First-principles data

Compound  Symmetry  Case  Functional  Result  measured
beta-Ga₂Se₃  -  +0.8% biaxial strain in the (001) plane  r²SCAN+rVV10  mean atomic volume 24.9 Å3/atom  unstrained Ga2Se3 (Cc): volume 24.56 Å³/atom (diffraction)
LiFe2IO6  R3  -  RPA@r²SCAN  ΔE_f -1.23 eV atom⁻¹  -
Re3Ga  Fm-3m  on the lattice of Mn3Ga  HISS  theoretical energy band gap 0.00 eV  -
Zn₆SSe₄Te  P3m1  -  PET-MAD-S 1.6 (machine-learned potential)  ΔE_f -0.82 eV atom⁻¹  -